DFT results

| Formula | Space group | System | Functional | Remark | Result | measured |
|---|---|---|---|---|---|---|
| SnGe3Se4 | Pm | +1.5% equibiaxial strain in (001) | rev-vdW-DF2 | - | lattice parameter a 4.488 Å; lattice constant b 4.019 Å; unit-cell parameter c 11.09 Å; mass density 5.420 g/cm^3; average distance from each atom to its closest neighbor 2.618 Å; shortest Sn–neighbor distance in the first coordination shell 2.797 Å | - |
| TiSn2SSe5 | P3m1 | - | HSE03 | - | calculated band gap 0.54 eV | - |
| NdOBr | Cmme | -0.75% uniaxial strain along [100] | MACE-MPA-0 (machine-learned potential) | - | strain energy per atom 0.380 meV per atom; tension-positive uniaxial stress -0.772 GPa | - |
| tungsten dinitride | Fd-3m | uniaxial strain ∥ [001]: +3% | DFT-PBE | doubtful: the result may have an error that comes from the set-up or the analysis | CBM effective mass 0.16 m0 | - |
| Chevrel-phase Mo6SnS8 | - | - | DFT-PBEsol | - | atomic volume 17.9 Å³/atom | volume = 18.39 Å³/atom (diffraction) |
| HgMg3S3Se | P3m1 | - | DFT-PBE | - | incompressibility 51 GPa | - |
| KMgP | P4/nmm | -4.5% equibiaxial strain in (110) | DFT-PBEsol | - | calculated direct gap E_g,dir 1.996 eV | - |
| CdZnSnO4 | Imma | - | DFT (LDA) | doubtful | directional harmonic mean hole mass ⟨1/m_h*⟩⁻¹ 1.816 m0 | - |
| CoNi3Si4 | Pm | - | DFT-r2SCAN | - | density of states within about 0.2 eV of the Fermi energy 0.259 states/eV per atom | - |
| triclinic bismuth orthoniobate | - | - | MACE-MPA-0+D3(BJ) (machine-learned potential) | - | atomic volume 13.8 Å³/atom | volume = 13.55 Å³/atom (diffraction) |
| Na3AgS2 | Ibam | - | DFT-r2SCAN | - | calculated band gap 2.71 eV | - |
| Mn3PO7 | R3m | - | AM05 | - | density of states within about 0.4 eV of the Fermi energy 0.335 states/eV per atom; electron spin polarization in an energy window around E_F 92.29 %; max. atomic spin moment m_s 3.629 μB | - |
| ThPd2Si2 | I4/mmm | +1.6% equibiaxial strain in (001) | AM05 | - | atomic volume 17.6 Å³/atom | - |
| K2LiFeF6 | P-3m1 | - | AM05 | doubtful | CBM effective mass 9.18 m0 | - |
| beta-Sn | I41/amd | +3% biaxial strain in the (001) plane | GFN1-xTB (tight binding) | - | strain energy per atom 30.67 meV per atom; average in-plane stress (tensile positive) 6.729 GPa | - |
| In4TeSe2S | P3m1 | - | DFT (LDA) | - | enthalpy of formation -0.44 eV per atom | - |